{"compound": "tetragonal CrCuBaAs2", "space_group": "I-4m2, no. 119", "method": "GGA-PBEsol", "formation energy [eV per atom]": -0.53}
{"compound": "rhombohedral BiAuAg2Ca4", "space_group": "R-3m, no. 166", "method": "r²SCAN", "density [g/cm³]": 6.232, "mean distance to the nearest neighbour [Å]": 3.136, "lattice constant a [Å]": 5.193, "lattice constant c [Å]": 26.76, "mean distance from Ag to its 8 nearest neighbours [Å]": 3.229, "mean distance from Au to its 8 nearest neighbours [Å]": 3.176}
{"compound": "TaRh2Ga", "space_group": "P4/mmm", "system": "(110) surface, 8.1 Å film", "method": "HISS+SOC", "work function [eV]": 4.68}
{"compound": "monoclinic Pt8Ba2As", "space_group": "Cm, no. 8", "system": "La_Ba center, 1 out of 6", "method": "r2SCAN+SOC", "remark": "doubtful: it includes the strain energy of another functional's geometry", "substitution energy [eV]": -1.56}
{"compound": "mu-Co7Ta6", "system": "Zn_Co center (6-fold site), 1 out of 28", "method": "HSE", "substitution energy [eV]": -0.89}
{"compound": "cubic AlRuCa2O6", "space_group": "Fm-3m, no. 225", "method": "r²SCAN", "remark": "not the ground state", "volume [Å³ per atom]": 10.9}
{"compound": "orthorhombic Ni2CaP4", "space_group": "Fddd, no. 70", "method": "r2SCAN+rVV10", "density of states within about 0.4 eV of the Fermi level [states/eV per atom]": 0.371}
{"compound": "CaLa2Si2", "space_group": "P4/mbm", "system": "Zn substituting for Si, 1 in 12", "method": "r²SCAN", "density of states within about 0.4 eV of the Fermi level [states/eV per atom]": 0.534}
{"compound": "rhombohedral InGd", "space_group": "R-3m, no. 166", "method": "PBEsol+SOC", "density of states within about 0.4 eV of the Fermi level [states/eV per atom]": 1.801, "largest spin moment on one atom [μB]": 6.786, "largest orbital moment on one atom, in size [μB]": 0.099}
{"compound": "orthorhombic PbN2S2", "space_group": "P212121, no. 19", "system": "V_N^{×} center (1-fold site), 40-atom host supercell", "method": "DFT-LDA", "net spin moment of the cell [μB]": 1, "largest spin moment on one atom [μB]": 0.408}
{"compound": "rhombohedral Zr9Hf3O4", "space_group": "R32, no. 155", "method": "vdW-DF2", "density of states within about 0.4 eV of the Fermi level [states/eV per atom]": 0.626}
{"compound": "Y2FeCo3", "space_group": "P63/mmc", "system": "(10-10) surface, 4.4 Å film", "method": "SevenNet-l3i5 (machine-learned potential)", "surface energy [J/m²]": 1.22}
{"compound": "A15 PtMo3", "system": "Cu_Pt center, 1 out of 8", "method": "r2SCAN+SOC", "substitution energy [eV]": 0.88}
{"compound": "hexagonal hafnium(III) nitride", "space_group": "P63/mmc, no. 194", "system": "O_N center, 1 out of 16", "method": "r2SCAN+SOC", "density of states within about 0.4 eV of the Fermi level [states/eV per atom]": 0.185}
{"compound": "monoclinic Ge3SiC", "space_group": "C2/m, no. 12", "system": "N_C center, 1 out of 6", "method": "DFT-LDA", "remark": "doubtful: it includes the strain energy of another functional's geometry", "substitution energy [eV]": -1.24}
{"compound": "orthorhombic Pt4Ni4NbTa3", "space_group": "Pmm2, no. 25", "method": "GGA-PBEsol", "density of states within about 0.4 eV of the Fermi level [states/eV per atom]": 0.652, "energy of mixing from NbNiPt and TaNiPt in the Pmmn structure [meV/atom]": 2.234}
{"compound": "monoclinic TiZrTe4", "space_group": "P2/m, no. 10", "system": "V_Te^{×} center (next to 2 Ti and 1 Zr), 24-atom supercell, elemental reference states", "method": "optB88-vdW", "remark": "doubtful: it includes the strain energy of another functional's geometry", "formation energy [eV]": 1.98}
{"compound": "tetragonal Al3Au4", "space_group": "I4/mmm, no. 139", "method": "HSE", "remark": "doubtful: it includes the strain energy of another functional's geometry", "formation energy [eV per atom]": -0.38}
{"compound": "B19 WIr", "space_group": "Pmma", "system": "(001) surface, 14.4 Å film", "method": "GGA-PBEsol", "work function [eV]": 5.23}
{"compound": "trigonal PbCs2F6", "space_group": "P-3m1, no. 164", "system": "V_Cs^{×} center, 27-atom supercell, elemental reference states", "method": "MACE-MPA-0 (machine-learned potential)", "formation energy [eV]": 5.64}
{"compound": "ErNi2Ge2", "space_group": "I4/mmm", "method": "PET-OMat-S (machine-learned potential)", "volume [Å³ per atom]": 16.0}
{"compound": "tetragonal rubidium calcium trifluoride", "space_group": "P4/mbm, no. 127", "method": "HSE", "computed widest gap near the Fermi level [eV]": 8.757, "computed gap between filled and empty levels [eV]": 8.757, "expt.": "RbCaF3 (Pm-3m): band gap = 10.9 eV"}
{"compound": "BaMg3La2", "space_group": "P4/mmm", "system": "(110) surface, 11.3 Å film", "method": "r²SCAN", "density of states within about 0.2 eV of the Fermi level [states/eV per atom]": 1.069}
{"compound": "Mg2HgSe3", "space_group": "Cc", "method": "r²SCAN", "mean electron effective mass [electron masses]": 0.18}
{"compound": "In2Al2AsSb3", "space_group": "P3m1", "method": "HSE", "computed widest gap near the Fermi level [eV]": 0.380, "computed gap between filled and empty levels [eV]": 0.380}
{"compound": "rhombohedral YSiO", "space_group": "R-3m, no. 166", "system": "(11-20) surface plane, film 7.5 angstroms in thickness", "method": "HSE", "ionization potential [eV]": 3.81}
{"compound": "tetragonal TiZrSi", "space_group": "I4/mmm, no. 139", "method": "PET-OMAD-S (machine-learned potential)", "bulk modulus [GPa]": 122}
{"compound": "Ag2SiAs2", "space_group": "I-42d", "system": "(110) surface, 9.6 Å film", "method": "r²SCAN", "surface energy [J/m²]": 0.49}
{"compound": "rhombohedral Y8SiAs4S3", "space_group": "R-3m, no. 166", "system": "S_As^{×} center (site 1 of 2), 32-atom supercell, elemental reference states", "method": "HSE", "remark": "doubtful: it includes the strain energy of another functional's geometry", "formation energy [eV]": -0.75}
{"compound": "cubic Mo5W3", "space_group": "Im-3m, no. 229", "system": "V_Mo^{×} center (next to 2 Mo and 6 W), W-rich case, periodic cell with 32 atoms", "method": "PET-MAD-S 1.6 (machine-learned potential)", "formation energy [eV]": 3.24}
{"compound": "monoclinic AlGaIn6N8", "space_group": "Pm, no. 6", "system": "V_N^{×} center (site 7 of 8), 32-atom host supercell", "method": "HSE", "computed widest gap near the Fermi level [eV]": 1.496, "computed gap between filled and empty levels [eV]": 0.000}
{"compound": "MAX-phase GaTa2C", "method": "BEEF-vdW", "density of states within about 0.4 eV of the Fermi level [states/eV per atom]": 0.360}